{"compound": "ordered VCl1.5Br1.5", "system": "two-dimensional (2D) nanosheet", "method": "r2SCAN+rVV10", "largest atomic spin magnetic moment [μB]": 1.821}
{"compound": "2H-ScCuO2", "space_group": "P63/mmc", "method": "GGA-PBEsol", "enthalpy of formation [eV per atom]": -2.41}
{"compound": "alpha-cristobalite-like CO2(100)", "system": "6.1 Å thick", "method": "HSE06@PBE", "EA [eV]": 3.58}
{"compound": "SnSi2C3", "space_group": "No. 156", "system": "Al substitutional on Sn (Al(Sn)), 1 of 4 replaced", "method": "SevenNet-0 (machine-learned potential)", "substitution energy E_sub [eV]": -1.82}
{"compound": "Hf2SnS6", "space_group": "No. 12", "method": "optB88-vdW", "calculated Eg [eV]": 0.53}
{"compound": "Ga2S3(11-20)", "space_group": "No. 167", "system": "6.2 Å thick", "method": "GGA-PBE", "EA [eV]": 4.96}
{"compound": "α-BeBr2", "system": "neutral Br vacancy defect (Vac(Br)), 30 atoms per supercell", "method": "rev-vdW-DF2", "cell spin magnetic moment [μB]": 1, "largest atomic spin magnetic moment [μB]": 0.167}
{"compound": "ordered Hf0.5Ti0.5O2", "space_group": "No. 119", "method": "GGA-PBE", "enthalpy of formation [eV per atom]": -3.30, "observed": "HfTiO4 (orthorhombic alpha-PbO2 type, disordered, Pbcn): formation enthalpy = -2034 kJ/mol (powder, 298 K, oxide-melt solution calorimetry with tabulated oxide enthalpies)"}
{"compound": "ordered W0.5Mo0.5S1.5Se0.5", "space_group": "No. 156", "system": "Fe substitutional on Mo (Fe(Mo)), 1 of 4 replaced", "method": "PBE+D3(BJ)", "substitution energy E_sub [eV]": 2.47}
{"compound": "MnZn(110)", "space_group": "No. 221", "system": "8.3 Å thick", "method": "GGA-PBEsol", "D(E) averaged from about 0.2 eV below to about 0.2 eV above EF [states/eV per atom]": 0.925, "spin polarization near the Fermi level [%]": -59.07, "largest atomic spin magnetic moment [μB]": 3.305}
{"compound": "wurtzite MgTe", "system": "neutral interstitial H atom (H(i)), 36 atoms per supercell", "method": "revTPSS", "remark": "doubtful: the moment doesn't fit the electron count, so bands are partly filled on this k-mesh", "cell spin magnetic moment [μB]": 0.500, "largest atomic spin magnetic moment [μB]": 0.048}
{"compound": "ordered Ge0.5Si0.5O2(100)", "space_group": "No. 65", "system": "6.1 Å thick", "method": "r²SCAN", "EA [eV]": 4.46}